Computed values

Formula & Space group & Case & Functional & Remark & Maximum zone-center phonon frequency (no LO-TO splitting) [cm-1] & experiment \\
\hline
Mg3ZnO4 & P4/mmm & - & DFT-PBEsol & without LO-TO splitting & 602 & - \\
InTe & P63/mmc, #194 & +1.5% uniaxial strain along [11-20] & PBE+D3(BJ) & without LO-TO splitting & 201 & - \\
C & R-3m, #166 & -3% biaxial strain in the (0001) plane & rev-vdW-DF2 & without LO-TO splitting & 1745 & unstrained C (diamond, Fd-3m): highest zone-centre phonon = 1332 cm⁻¹ (single crystal, Raman) \\
La2Mg17 & R-3m, #166 & - & PET-OMat-S (machine-learned potential) & without LO-TO splitting & 317 & - \\
W2S3Se & Pmm2 & +1% uniaxial strain along [001] & GFN1-xTB (tight binding) & without LO-TO splitting & 441 & - \\
CuAu-type GaInP2 & - & +1.6% biaxial strain in the (001) plane & DFT-PBEsol & without LO-TO splitting & 327 & unstrained GaInP2 (alloy, F-43m): highest zone-centre phonon = 372 cm⁻¹ (infrared transmission) \\
Mg3P2 & Pn-3m & - & DFT-PBEsol & without LO-TO splitting & 383 & - \\
cubic BaZrO3 & Pm-3m & -0.75% biaxial strain in the (001) plane & DFT (LDA) & without LO-TO splitting & 550 & unstrained BaZrO3 (cubic perovskite, Pm-3m): highest zone-centre phonon = 516 cm⁻¹ (single crystal, infrared reflectivity with Kramers-Kronig analysis) \\
WS2 & - & isolated sheet & rSCAN & without LO-TO splitting & 440 & - \\
Ge3Si & P3m1 & - & PET-MAD-S 1.6 (machine-learned potential) & without LO-TO splitting & 392 & - \\
Mg5STe4 & R3m & - & PET-OMat-S (machine-learned potential) & without LO-TO splitting & 354 & - \\
CuGaSSe & Cc, #9 & - & PET-OMat-S (machine-learned potential) & without LO-TO splitting & 318 & - \\